Crystal	Space group	Case	Theory	Remark	Result	experiment
LaScTa2O8	Cm	+1% biaxial strain in the (001) plane	MACE-MPA-0 (machine-learned potential)	-	strain-induced change in total energy 1.962 meV/atom; direction-averaged in-plane stress σip (positive for tension) 2.238 GPa	-
Mn2SeTe	P2/m, monoclinic	-1.5% uniaxial deformation along [001]	DFT-HSE06	-	calculated energy band gap 1.28 eV	Mn2SeTe (alloy, P63mc): band gap = 2.7 eV (film, UV-visible optical transmission)
CuNi2AgAl4	P4/mmm	-	DFT (LDA)	-	formation energy -0.40 eV/atom	-
RbBr (rubidium bromide)	F-43m, cubic	-	DFT-PBE	doubtful: it includes the strain energy of another functional's geometry	ΔE relative to the B1 phase 89.08 meV/atom	-
GeSiO4	P1, triclinic	P1 ordering, 50% unlike pairs	MACE-MPA-0 (machine-learned potential)	-	total energy minus that of the C2 configuration in which 75% of pairs are unlike -5.905 meV/atom	-
ZrGe3O8	C222, orthorhombic	-	DFT-PBEsol	-	calculated energy band gap 2.53 eV	-
CaMg2Bi2	P-3m1, trigonal	-	DFT-PBEsol	-	average volume per atom 29.5 Å³ per atom	volume = 29.57 Å³/atom (173 K, diffraction)
Y3Sc2AlN6	P3m1, trigonal	P3m1 ordering, 7% unlike pairs	PET-MAD-S 1.6 (machine-learned potential)	-	average volume per atom 12.5 Å³ per atom	-
Zn8S2Se3Te3	Pm, monoclinic	biaxial ε∥ = -4.5%, (001) plane	Stillinger-Weber (force field)	-	strain-induced change in total energy 59.73 meV/atom; direction-averaged in-plane stress σip (positive for tension) -9.172 GPa	-
MgCdAlGa3Se8	R3m, rhombohedral	-	DFT-PBEsol	-	formation energy -0.63 eV/atom	-
Cd3SeTe2	P3m1, trigonal	-	vdW-DF2	-	average volume per atom 37.6 Å³ per atom	-
Ga3AlP3As	Cm, monoclinic	(001) in-plane biaxial strain of +2.4%, no out-of-plane cell relaxation	DFT-PBE	-	strain-induced change in total energy 11.98 meV/atom; direction-averaged in-plane stress σip (positive for tension) 3.662 GPa	-
SrPbSn2O6	I-42m, tetragonal	-1% uniaxial deformation along [110]	SevenNet-0 (machine-learned potential)	-	strain-induced change in total energy 0.810 meV/atom; applied uniaxial stress (σ > 0 for tension) -1.877 GPa	-
Cs2Zn3N2S	P6/mmm, hexagonal	-	LAK	-	calculated energy band gap 0.48 eV	-
SiGe5	I-4m2, tetragonal	-	Tersoff (force field)	-	average volume per atom 22.2 Å³ per atom	-
ScInS2Se	P2/m, monoclinic	-	PET-OMat-S (machine-learned potential)	-	average volume per atom 23.7 Å³ per atom	-